DFT results

orthorhombic thulium chromite; PBEsol+DMFT at 600 K, paramagnetic (remark: 4f moments left out; 4f levels left out); largest DMFT instantaneous local moment m_inst along the spin quantisation axis 3.04 Bohr magnetons; max. long-lived local moment mz (DMFT, PM phase) 2.9 Bohr magnetons; PM-phase electronic gap within DMFT 2.5 eV; vs lab value: optical gap = 3.29 eV (from a Tauc plot for a direct gap, at an unstated temperature, by diffuse reflectance, on a powder)
ZrGeTe (space group No. 129); PBE; ρ 7.03 g/cm^3; energy above the convex hull of competing phases -45 meV atom⁻¹; cohesive energy (E_coh) 4.91 eV per atom; N(EF) 0.15 per eV per atom; vs lab value: density = 7.66 g/cm³ (tetragonal, X-ray density)
Na2Li2BaTe3 (space group No. 99); r²SCAN; ρ 4.05 g/cm^3; energy above the convex hull of competing phases 85 meV atom⁻¹; cohesive energy (E_coh) 3.10 eV per atom
TaWO5I (space group No. 8); r²SCAN; formation enthalpy -2.26 eV per atom
FeCrO(PO4) (space group No. 15); r2SCAN+U; formation enthalpy -2.27 eV per atom
KFeO3 (space group No. 227); r2SCAN+U; maximum atomic magnetic moment μ_max 2.87 Bohr magnetons; saturation magnetization 0.56 T; E(lowest non-FM order) − E(FM) 8 meV per magnetic atom
cubic perovskite strontium metasilicate, no spin; PBE; computed lowest direct bandgap 3.24 eV
RbFe2O3(OH) (space group Ama2); PBE; formation enthalpy -1.35 eV per atom
AgBaF5 (space group No. 2); r²SCAN; formation enthalpy -2.49 eV per atom
Li2Th5Sb4O6 (space group No. 99); r²SCAN; ρ 8.42 g/cm^3; energy above the convex hull of competing phases 45 meV atom⁻¹; cohesive energy (E_coh) 6.15 eV per atom; N(EF) 0.04 per eV per atom
xieite (ferrous chromite); r2SCAN+U; volume per atom 9.6 A^3/atom; vs lab value: FeCr2O4 (Fd-3m): volume = 10.50 Å³/atom (diffraction)
FeAsO4 (iron(III) arsenate) (space group No. 109); r2SCAN+rVV10; maximum altermagnetic spin splitting 0.92 eV; average altermagnetic spin splitting 0.233 eV; stabilization energy of the best altermagnetic state over the best non-altermagnetic state 15.5 meV per magnetic atom
BaYCo4P4 (space group No. 123); r²SCAN; ρ 6.12 g/cm^3; energy above the convex hull of competing phases 15 meV atom⁻¹; cohesive energy (E_coh) 4.79 eV per atom; N(EF) 0.45 per eV per atom
PrRe4B4 (space group No. 86); PBE (remark: 4f moments left out); magnetic moment per atom 0.00 μB/atom
Mn7O8 (space group No. 225); r2SCAN+rVV10; magnetic moment per atom 0.20 μB/atom
LaTi(BO3)2 (space group P-1); r²SCAN; ρ 4.41 g/cm^3; energy above the convex hull of competing phases 41 meV atom⁻¹; cohesive energy (E_coh) 6.89 eV per atom
Na2CoO3 (space group No. 36); r2SCAN+U; computed energy band gap 1.64 eV
Zr2FeAl3 (space group No. 194); r²SCAN; formation enthalpy -0.51 eV per atom
Ca2CrMoO6 (space group No. 14); r2SCAN+U; ρ 4.77 g/cm^3; energy above the convex hull of competing phases 3 meV atom⁻¹
NaRu3P3 (space group No. 139); r2SCAN+rVV10; magnetic moment per atom 0.00 μB/atom
Li4FeO5 (space group I4/m); r2SCAN+U; formation enthalpy -1.66 eV per atom
Y2HfPt3 (space group No. 71); r²SCAN; formation enthalpy -1.30 eV per atom
BaMgSe2 (space group R-3m); r2SCAN+rVV10; magnetic moment per atom 0.00 μB/atom
Ni9Bi (space group P-3); r²SCAN (remark: the magnetic order is undecided); magnetic moment per atom 0.62 μB/atom